formula  space group  system  functional  average volume per atom [Å^3/atom]  observed
Si₃Sn  Pmma, no. 51  -1% [001] uniaxial strain  DFT (r2SCAN)  23  -
As₂Ba₂O₇  Imma, no. 74  -  SevenNet-l3i5 (machine-learned potential)  14  -
AuIn₈Ni₃  Pm-3m, no. 221  -  OFR2  20  -
CaMgO₆Pd₂  Amm2, no. 38  -  DFT (LDA)  10  -
Bi₂SSb₂SeTe₄  Cm, no. 8  -1% [001] uniaxial strain  rVV10  32  -
Al₃PdSr  I4mm, no. 107  -  PET-OMat-S (machine-learned potential)  21  -
AsGa₄Sb₃  Pmm2, no. 25  -  PET-OMat-S (machine-learned potential)  28  -
As₂Ga₂In₃Sb₃  R3m, no. 160  -  GAM  33  -
Al₂CaMg  Fm-3m, no. 225  -  MS0  22  -
CuGeMn₂  P4/mmm, no. 123  -  DFT (r2SCAN)  13  -
Br₂Cl₄HfRb₂  I4/m, no. 87  -  PET-OMAD-S (machine-learned potential)  31  -
O₄WZn  I4₁/a, no. 88  -  DFT (LDA)  10  O4WZn (P2/c): volume 11.07 Å³/atom (293 K, diffraction)
pyrophyllite dehydroxylate (Al₂O₁₁Si₄)  -  -  r2SCAN+D3(BJ)  13  volume 13.06 Å³/atom (diffraction)
MgCdZn2TeSe3  Cm  -  DFT (PBEsol)  26  -
ZrV2GaN  Cmcm  -  DFT (r2SCAN)  13  -
AlAs₄B₂Ga  Pm, no. 6  -  DFT (r2SCAN)  18  -
AgSnY₂  Fm-3m, no. 225  -  TPSS  25  -
Ga₂In₃P₅  R3m, no. 160  -  DFT (r2SCAN)  24  -
SrPb2Te3  Immm  -  hybrid DFT (HSE06)  36  -
AlGaS₂Se  Cm, no. 8  under biaxial strain of +1% in the (100) plane  DFT (r2SCAN)  24  -
PdAuSb2  P-3m1  -  AM05  22  -
BaZn  R-3m  -  DFT (PBEsol)  37  -
LiSe₂Y  R-3m, no. 166  -  WC  22  -
SrCdZn2In  Imm2  -  MACE-MPA-0 (machine-learned potential)  25  -